yttrium indium iodide YInI₆ in No. 5, freestanding sheet, 1 ML by HSE06+D3 → calculated Eg^dir 2.772 eV
Ag-In-Sn compound Ag₁₅In₄Sn in No. 123, V_{In}⁰ defect (site 1 of 2), 40-atom supercell by r2SCAN → average displacement of first-nearest-neighbor atoms away from the defect site -0.058 angstrom, max. displacement of host atoms 0.103 angstrom
Sn₂GeSe₆ in No. 12, freestanding sheet, 1 ML by r2SCAN+D3(BJ) → IP 6.13 eV
SrCaCu2As2 in P-3m1 by SG4 → density of states within about 0.2 eV of the Fermi energy 0.101 states/eV per atom
NiO in R-3m, Rh substituting for Ni, 1 in 14 by HSE06 → calculated largest spacing between adjacent energy levels near the Fermi level 2.199 eV, calculated energy of the lowest unoccupied state relative to the highest occupied state 0.000 eV, net spin magnetic moment per cell 1 μ_B, highest spin magnetic moment among all atomic sites 1.651 μ_B; vs lab value: undoped NiO (R-3m): band gap 4.0 eV (powder, O K-edge x-ray emission and absorption)
MgCN₂ in No. 194, (11-20) facet, 4.9 Å slab by SCAN+rVV10 → calculated bandgap 3.20 eV
strontium palladium telluride SrPdTe in No. 187, (11-20) facet, 4.6 Å slab by r2SCAN → IP 4.03 eV
CaTeO₄ in No. 13, Sc_{Ca} defect, 1 out of 8 by r2SCAN → cell parameter a 5.124 angstrom, unit-cell parameter b 5.780 angstrom, cell parameter along the c axis 5.278 angstrom, mean dopant-site bond length (CN = 6) 2.164 angstrom, ΔV/V (per-atom volumes) -1.265 %
Ca2AgIn in Pmma, (110) surface, 9.1 Å film by WC → density of states within about 0.2 eV of the Fermi energy 0.737 states/eV per atom
Sc₄AsTe₄ in No. 87 by r2SCAN → density of states within about 0.4 eV of the Fermi energy 0.418 states/eV per atom, GH 35.31 GPa, aggregate Young's modulus Y (VRH) 86.44 GPa, elastic constant C11 107.9 GPa, elastic constant C12 19.30 GPa, elastic constant C13 21.80 GPa
barium silver bismuth telluride BaAgBiTe₃ in No. 11, (010) facet, 6.8 Å slab by HSE06 → calculated Eg^dir 1.415 eV
pyrochlore Y₂Ir₂O₇ by TM → density of states within about 0.4 eV of the Fermi energy 0.431 states/eV per atom